Simulation summary

[HSE06] ordered CdSi0.5Ge0.5P0.5As1.5 (space group P1), lattice fixed to that of Zn2SiGePAs3: computed smallest direct gap = 1.946 eV
[r2SCAN] Y3Hg2Ga (space group P4/mmm) (remark: without LO-TO splitting): highest zone-center phonon frequency = 153 cm-1
[PBEsol] Ba4N2HBr (space group R-3m), -1.5% biaxial strain in the (0001) plane (remark: doubtful): static dielectric constant = 74.8
[SCAN+rVV10] Ca2NbO4 (space group I4/mmm): density of states within about 0.2 eV of the Fermi level = 0.392 states/eV per atom
[MACE-MPA-0 (machine-learned potential)] WC-type NbN (space group P-6m2): volume = 10.9 Å³/atom; vs expt.: volume 10.44 Å³/atom (diffraction)
[PET-OMAD-S (machine-learned potential)] BaNbNO2 (space group P4mm): volume = 14.2 Å³/atom
[HSE06+BSE] KLa2NbO6 (space group C2/m) (remark: doubtful): binding energy of the lowest direct exciton = 0.867 eV, energy of the lowest bright exciton = 4.484 eV, refractive index at 589 nm with excitons = 2.075
[PBEsol+DMFT] HfPdAgSn (space group F-43m): largest lasting moment of a d shell in the paramagnet = 0.008 μB, largest instantaneous moment of a d shell = 0.733 μB, mass enhancement of the quasiparticles = 1.004
[PBEsol] PdAuZn10 (space group C2/m): lowest optical phonon at the zone centre (negative if imaginary) = 48.79 cm⁻¹
[rVV10] HfSnO (space group P3m1): density of states within about 0.2 eV of the Fermi level = 0.295 states/eV per atom, mean Fermi velocity = 7.056 10⁵ m/s
[LDA (VWN)] Ga2Te5 (space group I4/m), under uniaxial strain of +2.25% in the [100] direction: computed smallest direct gap = 1.049 eV; vs expt.: Ga2Te5 (I4/m): smallest direct gap 1.36 eV (film, optical absorption corrected for scattering)
[PBEsol] ordered Rb0.5Na0.5TlBr0.5Cl1.5 (space group Pm): elastic Debye temperature = 123.9 K
[LDA] LiNbOsPb (space group F-43m): volume = 15.8 Å³/atom
[PBEsol] HfMoSi4C6 (space group Pmm2) (remark: without LO-TO splitting): highest zone-center phonon frequency = 851 cm-1
[HSE06] ordered In0.25Ga0.5Al0.25As (space group Amm2): longest distance from Ga to its first shell of neighbours = 2.510 Å
[PBEsol] Au2SiSe3 (space group Cc): formation energy = -0.14 eV/atom
[PBEsol] ZrNbTiN3 (space group P-3m1): density of states within about 0.4 eV of the Fermi level = 0.319 states/eV per atom, shear modulus (Hill average) = 165.8 GPa, Young's modulus (Hill average) = 418.9 GPa, elastic constant C11 = 545.6 GPa, elastic constant C12 = 171.3 GPa, elastic constant C13 = 154.6 GPa
[BLYP] CrMn2Ga (space group Fm-3m) (remark: doubtful): computed band gap = 0.00 eV
[PET-OMat-S+D3(BJ) (machine-learned potential)] ordered In0.5Ga0.5Te (space group P3m1), (0001) biaxial strain, ε = +1.2%: energy relative to the unstrained cell = 2.047 meV/atom, mean in-plane stress, positive in tension = 0.823 GPa
[rigid-ion Morse (force field)] Sr2SiO4 (space group I4/mmm): volume = 12.5 Å³/atom
[r2SCAN] Ca3N2 (space group P-3m1), -1.2% biaxial strain in the (10-10) plane (remark: without LO-TO splitting): highest zone-center phonon frequency = 422 cm-1
[r2SCAN] CaLaPd2As2 (space group P-3m1), under uniaxial strain of +2.4% in the [11-20] direction (remark: without LO-TO splitting): highest zone-center phonon frequency = 217 cm-1
[PBEsol] Zn3Cd3Se2Te4 (space group P3m1): lowest optical phonon at the zone centre (negative if imaginary) = 20.19 cm⁻¹
[r2SCAN+D3(BJ)] NaMg2AlS4 (space group I-42m), +2.4% biaxial strain in the (100) plane: lowest optical phonon at the zone centre (negative if imaginary) = 114.5 cm⁻¹, mean electronic relative permittivity = 3.739, long-wavelength refractive index (mean over directions) = 1.933